Simulation summary

Q: What does r²SCAN give for La2TiO5 in Pnma (+2% biaxial strain in the (010) plane)?
A: The theoretical band gap is 3.78 eV.

Q: What does GGA-PBEsol give for alpha-cesium chloride (at 1.5 GPa)?
A: The theoretical band gap is 5.11 eV.
Experiment gives CsCl (Pm-3m) at ambient pressure a band gap of 8.3 eV.

Q: What does GW (G0W0 from PBEsol) give for GeSiO4 in C2 (at 12 GPa)?
A: The theoretical band gap is 7.05 eV.

Q: What does GGA-PBEsol give for tetragonal La$_2$NiSb$_4$Zn in P$\bar{4}$m2, No. 115 (-1.6% biaxial strain in the (110) plane)?
A: The theoretical band gap is 0.00 eV.